{"compound": "tetragonal Pd3 Ta1", "space_group": "I4/mmm", "system": "on the lattice of Pd3Cu", "method": "EAM (force field)", "bulk modulus [GPa]": 362}
{"compound": "tetragonal Al1 Ga1 N2", "space_group": "P4/mmm", "system": "-3% uniaxial strain along [001]", "method": "DFT (PBE)", "lattice constant a [Å]": 2.984, "lattice constant c [Å]": 4.054, "density [g/cm³]": 5.736, "mean distance to the nearest neighbour [Å]": 2.027, "shortest distance from Ga to its first shell of neighbours [Å]": 2.027, "longest distance from Ga to its first shell of neighbours [Å]": 2.110}
{"compound": "orthorhombic Ni1 Pt1 Si2", "space_group": "Pmc2_1", "system": "+2% biaxial strain in the (010) plane", "method": "DFT-LDA", "lattice constant a [Å]": 3.493, "lattice constant b [Å]": 5.642, "lattice constant c [Å]": 5.447, "density [g/cm³]": 9.590, "mean distance to the nearest neighbour [Å]": 2.309, "shortest distance from Si to its first shell of neighbours [Å]": 2.281}
{"compound": "hexagonal Mo1 Si2 Ti1", "space_group": "P-6m2", "method": "WC", "density of states within about 0.2 eV of the Fermi level [states/eV per atom]": 0.469, "mean Fermi velocity [10⁵ m/s]": 3.956}
{"compound": "MgCd2CuS4", "space_group": "P3m1", "method": "PET-OMat-S (machine-learned potential)", "shear modulus (Hill average) [GPa]": 15.56, "Young's modulus (Hill average) [GPa]": 42.72, "elastic constant C11 [GPa]": 78.03, "elastic constant C12 [GPa]": 46.71, "elastic constant C13 [GPa]": 41.26, "elastic constant C33 [GPa]": 90.33}
{"compound": "rhombohedral Al2 Se1 Te1", "space_group": "R3m", "method": "DFT (r2SCAN)", "remark": "doubtful: it includes the strain energy of another functional's geometry", "formation energy [eV per atom]": -0.62}
{"compound": "NiSb", "space_group": "F-43m", "method": "DFT-LDA", "volume [Å³ per atom]": 21.3, "measured": "NiSb (P63/mmc): volume 17.28 Å³/atom (diffraction)"}
{"compound": "rhombohedral Al2 Ga3 N5", "space_group": "R3m", "method": "r2SCAN+rVV10", "hole mass (harmonic mean over directions) [m_e]": 0.573}
{"compound": "β-Li2BeSiO4", "system": "+1.5% uniaxial strain along [010]", "method": "DFT (PBEsol)", "lattice constant a [Å]": 4.695, "lattice constant b [Å]": 5.018, "lattice constant c [Å]": 7.666, "density [g/cm³]": 2.675, "mean distance to the nearest neighbour [Å]": 1.717, "shortest distance from O to its first shell of neighbours [Å]": 1.638, "measured": "Li2BeSiO4 (Pc): a = 4.702 Å (single crystal, single-crystal X-ray diffraction, on the paper's own axes); unstrained Li2BeSiO4 (liberite, Pc): density 2.688 g/cm³"}
{"compound": "β-Sn3N4", "method": "PBE+D3(BJ)", "remark": "doubtful: it includes the strain energy of another functional's geometry", "formation energy [eV per atom]": 0.23}
{"compound": "tetragonal Pd3 Ru2 Si10", "space_group": "I4/mmm", "method": "DFT-LDA", "volume [Å³ per atom]": 15.2}
{"compound": "In1 N1", "method": "r2SCANh", "calculated smallest direct gap [eV]": 0.685, "measured": "band gap 0.7 eV (approximate)"}
{"compound": "chalcopyrite AgGaS2", "space_group": "I-42d", "method": "PBE0@PBE", "calculated band gap [eV]": 2.75, "measured": "band gap 2.73 eV (chalcopyrite, 300 K)"}
{"compound": "rhombohedral S1 Te1 Zn2", "space_group": "R3m", "method": "DFT (PBE)", "hole mass (harmonic mean over directions) [m_e]": 0.212}
{"compound": "Cs2Te3", "space_group": "Cmc21", "method": "DFT (PBEsol)", "mean electron effective mass [electron masses]": 0.56}
{"compound": "monoclinic S3 Se1 Sn2", "space_group": "Cm", "system": "+1.5% biaxial strain in the (100) plane", "method": "PBE+D3", "volume [Å³ per atom]": 24.6}
{"compound": "CaCNSb", "space_group": "R3m", "system": "at 0.5 GPa", "method": "DFT (PBE)", "volume [Å³ per atom]": 23.7}
{"compound": "trigonal Au1 Pd1 Sn2", "space_group": "P-3m1", "system": "on the lattice of AuCuSn2", "method": "r2SCAN+SOC", "density of states within about 0.2 eV of the Fermi level [states/eV per atom]": 0.401, "mean Fermi velocity [10⁵ m/s]": 9.079}
{"compound": "Si", "space_group": "I-43m", "system": "+1.2% uniaxial strain along [001]", "method": "DFT (PBE)", "volume [Å³ per atom]": 22.6, "measured": "unstrained Si (Fd-3m): volume 20.02 Å³/atom (298 K, diffraction)"}
{"compound": "CuAu-ordered CuInSe2", "system": "at 2 GPa", "method": "vdW-DF2", "volume [Å³ per atom]": 27.4, "measured": "CuInSe2 (I-42d) at ambient pressure: volume 24.26 Å³/atom (diffraction)"}
{"compound": "tetragonal C2 Nb1 Ti1", "space_group": "P4/mmm", "method": "DFT (PBEsol)", "density of states within about 0.2 eV of the Fermi level [states/eV per atom]": 0.317, "mean Fermi velocity [10⁵ m/s]": 6.282}
{"compound": "monoclinic Ga4 Se1 Te5", "space_group": "Cm", "method": "rVV10", "volume [Å³ per atom]": 28.8}
{"compound": "Zn5Se2Te3", "space_group": "Cm", "method": "Stillinger-Weber (force field)", "lowest optical phonon at the zone centre (negative if imaginary) [cm⁻¹]": 69.87}
{"compound": "tetragonal Al3 As2 P1", "space_group": "I-4m2", "method": "GFN1-xTB (tight binding)", "bulk modulus [GPa]": 68}
{"compound": "monoclinic Mo3 Te8 W1", "space_group": "Pm", "system": "+1% uniaxial strain along [010]", "method": "PBE+D3(BJ)", "lattice constant a [Å]": 6.299, "lattice constant b [Å]": 3.511, "lattice constant c [Å]": 13.29, "density [g/cm³]": 8.447, "mean distance to the nearest neighbour [Å]": 2.735, "shortest distance from Mo to its first shell of neighbours [Å]": 2.699}
{"compound": "TiSnS2Se2", "space_group": "C2/m", "system": "+1% uniaxial strain along [010]", "method": "vdW-DF", "volume [Å³ per atom]": 26.2}
{"compound": "rhombohedral Ge5 Pb1 Sn4", "space_group": "R3m", "method": "DFT (PBEsol)", "density of states within about 0.2 eV of the Fermi level [states/eV per atom]": 0.141}
{"compound": "WMoN2", "space_group": "P3m1", "system": "+0.75% biaxial strain in the (0001) plane", "method": "DFT (r2SCAN)", "density of states within about 0.4 eV of the Fermi level [states/eV per atom]": 0.380}
{"compound": "cubic CoO", "space_group": "Fm-3m", "method": "vdW-DF-cx", "remark": "not the ground state", "volume [Å³ per atom]": 9.0, "measured": "volume 9.71 Å³/atom (diffraction)"}
{"compound": "InGaAsP", "space_group": "Cm", "system": "-3% biaxial strain in the (010) plane", "method": "DFT (PBEsol)", "remark": "doubtful: the gap is so narrow that the bands may be inverted", "hole mass (harmonic mean over directions) [m_e]": 0.103}
{"compound": "NaLiLa2Ti4O12", "space_group": "P1", "method": "DFT (PBEsol)", "volume [Å³ per atom]": 11.4}
{"compound": "orthorhombic O4 Si1 Ti1", "space_group": "Cmmm", "system": "+2% uniaxial strain along [001], other dimensions held", "method": "DFT (PBE)", "remark": "doubtful", "mean electronic relative permittivity": 5.797}